rev-vdW-DF2 gives Hf2TiS4Se2 (space group Cm) a volume per atom of 21.9 A^3/atom. DFT-r2SCAN gives ordered Ta0.25Nb0.75C (space group Pm-3m) a volume per atom of 11.4 A^3/atom. r2SCAN+rVV10 gives CCa2GaNi2 (space group Immm) a volume per atom of 17.6 A^3/atom. SevenNet-0 (machine-learned potential) predicts that Co2NiCu (space group R3m) has a volume per atom of 11.2 A^3/atom. MACE-MPA-0 (machine-learned potential) gives O4PdPtRh2 (space group P2/m) a volume per atom of 12.5 A^3/atom. MACE-MPA-0 (machine-learned potential) predicts that Fe3Pt4In (space group Pmmm) has a volume per atom of 15.1 A^3/atom. DFT-r2SCAN predicts that Mg2O7Ta2 (space group P-1) has a volume per atom of 12.6 A^3/atom. DFT (LDA) predicts that ordered InAs0.5Sb0.5 (space group I-42d) has a volume per atom of 30.6 A^3/atom. PET-MAD-S 1.6 (machine-learned potential) predicts that BiP3Sb2Sc6 (space group C2/m) has a volume per atom of 22.1 A^3/atom. PET-MAD-S 1.6 (machine-learned potential) predicts that Mg3Se4Sn (space group I-42m) has a volume per atom of 29.0 A^3/atom. rVV10 gives ordered ZrS1.5Se0.5 (space group C2/m) a volume per atom of 24.5 A^3/atom. GFN1-xTB (tight binding) predicts that ordered AlP0.625As0.375 (space group Pm) has a volume per atom of 21.4 A^3/atom. rev-vdW-DF2 predicts that 1T-PtSe2 (space group P-3m1) has a volume per atom of 20.6 A^3/atom. As measured, PtSe2 (P-3m1) has a volume of 20.18 Å³/atom (diffraction). HSE12 predicts that Co3Pt4W2 (space group C2/m) (remark: doubtful) has a volume per atom of 14.2 A^3/atom. DFT-HSE06 gives Hf6N2TiZr (space group Fm-3m) a volume per atom of 18.0 A^3/atom. DFT-PBEsol predicts that BaIrO6Ru (space group P312) has a volume per atom of 14.7 A^3/atom.